Computed values

Li-Zn-Sn compound Li₃ZnSn in No. 160, +3.6% strain applied along the [0001] axis by PET-MAD-S 1.6 (machine-learned potential) -> volume 17.2 Å³ per atom
RbF (rubidium fluoride) in No. 225 by PET-MAD-S 1.6 (machine-learned potential) -> volume 22.2 Å³ per atom; vs experiment: volume 22.43 Å³/atom (diffraction)
lanthanum aluminum ruthenium oxide La₂AlRuO₆ in No. 148 by DFT-PBE -> volume 11.9 Å³ per atom
Zn₇S₄Se₃ in No. 160 by DFT-PBEsol -> volume 20.6 Å³ per atom
indium gallium oxide InGaO₃ in No. 8 by CHGNet 0.3.0 (machine-learned potential) -> volume 12.6 Å³ per atom; vs experiment: InGaO3 (P63/mmc): volume 11.42 Å³/atom (diffraction)
GaAlSb2 in P-4m2 by DFT-r2SCAN -> volume 29.2 Å³ per atom
SnPbO3 in Amm2, -2.4% biaxial strain in the (001) plane by AM05 -> volume 13.8 Å³ per atom; vs experiment: unstrained SnPbO3 (Fd-3m): volume 15.39 Å³/atom (diffraction)
ordered SnS₀.₂₅Se₀.₇₅ in No. 6, P = 6 GPa by rev-vdW-DF2 -> volume 23.4 Å³ per atom
ordered Sn₀.₅Ge₀.₅Se₀.₇₅Te₀.₂₅ in No. 123, P = 2 GPa by DFT-PBEsol -> volume 24.4 Å³ per atom
Ba₂AlTaO₆ (barium aluminum tantalate) in No. 123 by DFT-PBE -> volume 13.2 Å³ per atom
Ni-Mn-Ga compound Ni₂MnGa in No. 225, -1.5% strain applied along the [111] axis by SevenNet-0 (machine-learned potential) -> volume 12.1 Å³ per atom
tungsten molybdenum selenide W₂MoSe₉ in No. 164 by DFT-PBEsol -> volume 29.2 Å³ per atom
Ir-Al-Cu compound IrAl₃Cu₂ in No. 99, P = 1.5 GPa by DFT-PBE -> volume 14.3 Å³ per atom
ordered CuIn₀.₅Al₀.₅S₂ in No. 164 by SevenNet-l3i5 (machine-learned potential) -> volume 21.1 Å³ per atom
Te (tellurium) in No. 51 by revTPSS (remark: doubtful: it relaxed to a cell whose proportions differ from the given one's by over 8%) -> volume 31.9 Å³ per atom; vs experiment: Te (P3221): volume 33.77 Å³/atom (diffraction)
Cu3SbTe4 in Pm-3m by DFT-PBEsol -> volume 22.9 Å³ per atom
ordered W₀.₅Mo₀.₅O₃ in No. 25, +1.5% strain applied along the [100] axis by PET-OMat-S (machine-learned potential) -> volume 14.5 Å³ per atom
CdHfO₃ (cadmium hafnate) in No. 12 by MACE-MPA-0 (machine-learned potential) -> volume 14.6 Å³ per atom
Ta2NbSi6 in C222 by PET-OMAD-S (machine-learned potential) -> volume 14.3 Å³ per atom
infinite-layer CoCaO₂ in No. 123, -1% strain applied along the [100] axis by rigid-ion Morse (force field) -> volume 12.1 Å³ per atom
ZrSr₂N₂F₂ in No. 139, P = 10 GPa by DFT-PBEsol -> volume 15.2 Å³ per atom
MgCd4O5 in P63mc by SevenNet-l3i5 (machine-learned potential) -> volume 16.2 Å³ per atom
InAgCs₂I₆ double perovskite by SevenNet-0+D3(BJ) (machine-learned potential) -> volume 41.1 Å³ per atom
DyV2Ni10 in Immm by DFT-PBE -> volume 12.3 Å³ per atom